Calculated properties

DFT (PBEsol) predicts that WInO4 (space group Cmmm) (+1% uniaxial deformation along [010]) has a density of states within about 0.2 eV of the Fermi level of 0.222 states/eV per atom, an energy relative to the unstrained cell of 0.879 meV/atom and a uniaxial stress, positive in tension of 2.558 GPa.
HSE06+D3 gives C2N2 (space group Pbca) a longest distance from N to its first shell of neighbours of 1.153 Å.
DFT (PBEsol) predicts that Mg4SSe3 (space group P3m1) has a volume of 25.2 Å³/atom.
PET-OMat-S (machine-learned potential) gives Pb2Zn6Se4Te3S (space group Fmm2) a volume of 28.9 Å³/atom.
GFN1-xTB (tight binding) predicts that BiTe (space group Fm-3m) (-0.75% biaxial strain parallel to (001)) has an energy relative to the unstrained cell of 2.358 meV/atom and a mean in-plane stress, positive in tension of -1.624 GPa.
r2SCAN meta-GGA gives InNiF6 (space group R-3) (without spin polarization) a density of states within about 0.4 eV of the Fermi level of 0.582 states/eV per atom.
PET-OMAD-S (machine-learned potential) gives Rh3Pb2S2 (space group R-3m) (+0.8% biaxial strain in the (0001) plane) a volume of 18.6 Å³/atom.
HSE06 hybrid DFT predicts that Au3Sc3S3Te2Se (space group Cm) has a calculated band gap of 0.90 eV.
DFT (PBEsol) predicts that Ta3Ti3WIr5 (space group Cmm2) (at 5 GPa) has a density of states within about 0.4 eV of the Fermi level of 0.650 states/eV per atom.
r2SCAN meta-GGA gives MoRu4Al3 (space group Pmmm) a density of states within about 0.4 eV of the Fermi level of 0.343 states/eV per atom.
rVV10 gives CO2 (space group R-3m) (at 0.5 GPa) a volume of 13.2 Å³/atom. Measurements on CO2 (Pa-3) at ambient pressure find a volume of 14.82 Å³/atom (150 K, diffraction).
SevenNet-l3i5 (machine-learned potential) predicts that Au2ZnGeS2Se2 (space group Fmm2) (remark: without LO-TO splitting) has a top optical phonon of 282 cm-1.
rVV10 predicts that C9H8INO2S (space group P-1) (at 3 GPa) has a volume of 10.3 Å³/atom. Measurements on C9H8INO2S (P-1) at ambient pressure find a volume of 12.69 Å³/atom (298 K, diffraction).
SCAN gives W2RuCo3 (space group R-3m) (at the lattice parameters of Nb2RuCo3) a density of states within about 0.2 eV of the Fermi level of 0.834 states/eV per atom, a spin polarisation near the Fermi level of -16.33 % and a largest spin moment on one atom of 1.682 μB.
HSE06 hybrid DFT gives HgSb2SeSCl2 (space group Cm) (-1% biaxial strain parallel to (100)) (remark: doubtful: two programs disagree under PBEsol) a calculated band gap of 1.68 eV.
mTASK gives IrB (space group P-6m2) a density of states within about 0.2 eV of the Fermi level of 0.358 states/eV per atom and a mean Fermi velocity of 4.783 10⁵ m/s.